Computed values

r2SCAN meta-GGA run on SnIrRhHf (space group I-4m2) finished: calculated Eg (with SOC) = 0.00 eV
HSE06 hybrid DFT run on SnSc6Ge2S3 (space group C2/m) finished: calculated Eg (with SOC) = 0.00 eV
r2SCAN meta-GGA run on TlAu3Na2As2 (space group R-3m) finished: calculated Eg (with SOC) = 0.00 eV
r2SCAN meta-GGA run on Hf3SnCN (space group P-3m1) finished: calculated Eg (with SOC) = 0.00 eV
HSE06 hybrid DFT run on BiAg2O3 (space group Pnna) finished: calculated Eg (with SOC) = 0.00 eV; vs observed: BiAg2O3 (orthorhombic Pnn2): band gap = 1.25 eV (ceramic, spectroscopic ellipsometry)
r2SCAN meta-GGA run on PdPtZn (space group Pm) finished: calculated Eg (with SOC) = 0.00 eV
r2SCAN meta-GGA run on AuPtNb2 (space group P4/mmm) finished: calculated Eg (with SOC) = 0.00 eV
r2SCAN meta-GGA run on IrCr4Mo (space group F-43m) finished: calculated Eg (with SOC) = 0.00 eV
r2SCAN meta-GGA run on Au5Fe (space group C2/m) finished: calculated Eg (with SOC) = 0.00 eV
r2SCAN meta-GGA run on Ca2Ag2Au15 (space group R-3m) finished: calculated Eg (with SOC) = 0.00 eV
r2SCAN meta-GGA run on CrCu4Te4 (space group I-42m) finished: calculated Eg (with SOC) = 0.00 eV
r2SCAN meta-GGA run on Al4Au3Ca2Si2 (space group Cmmm) finished: calculated Eg (with SOC) = 0.00 eV